Task: estimate the HSE06+D3 result for CsAs4O6F (C2, monoclinic).
Answer: V/N 19.9 A^3/atom

Q: What does r2SCAN give for Cu2YP2 (P-3m1, trigonal)?
A: The V/N is 16.8 A^3/atom.

In experiments on NbNaO2 (P63/mmc), the volume is 11.01 Å³/atom (diffraction).
Task: estimate the r2SCAN result for NbNaO2 (P63/mmc, hexagonal).
Answer: V/N 10.9 A^3/atom

Task: estimate the r2SCAN+rVV10 result for AlLaN2 (I-42d, tetragonal).
Answer: V/N 14.0 A^3/atom

Task: estimate the r2SCAN result for Ta6N2H (P-31m, trigonal).
Answer: V/N 13.3 A^3/atom

Task: estimate the r2SCAN+rVV10 result for TiGeSe (P4/nmm, tetragonal).
Answer: V/N 16.9 A^3/atom

Task: estimate the r2SCAN+rVV10 result for InTe2 (C2/m).
Answer: V/N 35.1 A^3/atom

Q: What does r2SCAN+rVV10 give for TlLi2Cl3 (Immm, orthorhombic)?
A: The V/N is 21.9 A^3/atom.

Q: What does r2SCAN+rVV10 give for BSe (R3m, rhombohedral)?
A: The V/N is 16.3 A^3/atom.

In the lab, BaLiSb (P63/mmc) shows a volume of 31.22 Å³/atom (293 K, diffraction).
Q: What does r2SCAN give for BaLiSb (P-62m, hexagonal)?
A: The V/N is 32.5 A^3/atom.

Task: estimate the r2SCAN+rVV10 result for Ba3Ir4Sn4 (I-43m).
Answer: V/N 25.1 A^3/atom

Q: What does r2SCAN give for PtY2O2 (P-3m1, trigonal)?
A: The V/N is 17.0 A^3/atom.